Calculated properties

ellisite (Tl3AsS3), on the lattice of Tl3SbS3; GLLB-SC; theoretical band gap: 2.47 eV
Ti2Zr3WC3 (P3m1), on the lattice of Ti2Ta3WC3; SOGGA; theoretical band gap: 0.00 eV
ordered Ga0.2Al0.8N (I-4), at 5 GPa; r2SCAN+D3(BJ); theoretical band gap: 4.04 eV
Au2Ag2Nb (Cm); r2SCAN+SOC; theoretical band gap: 0.00 eV
InAlN2 (P3m1), +1.6% uniaxial strain along [1-100]; DD-r2SCANH; theoretical band gap: 2.36 eV; vs experimental value: Al0.5In0.5N (alloy, wurtzite, P63mc): optical gap = 2.56 eV (film, sputtered on sapphire, degenerate n-type 10^20-10^21 cm-3, Burstein-Moss shifted)
vacancy-ordered double perovskite rubidium hexachlorostannate(IV), +2% uniaxial strain along [001], other dimensions held; vdW-DF-cx; theoretical band gap: 2.48 eV; vs experimental value: unstrained Rb2SnCl6 (Fm-3m): optical gap = 4.42 eV (powder, diffuse reflectance)
nickel diselenide (NiSe2) (P-3m1); r2SCAN+rVV10; theoretical band gap: 0.00 eV
Mg3ZnSe2Te2 (C2); LDA+U; theoretical band gap: 1.90 eV
ordered In0.75Al0.25P0.625As0.375 (Cm); HSE06; theoretical band gap: 1.43 eV
CdSr2O3 (Imm2), +1.6% biaxial strain in the (001) plane; r²SCAN; theoretical band gap: 1.92 eV
Tl2BaSn2Te4 (C2/m); HSE06; theoretical band gap: 0.71 eV
rubidium cadmium trichloride (RbCdCl3) (P6_3/mmc); HSE06; theoretical band gap: 4.92 eV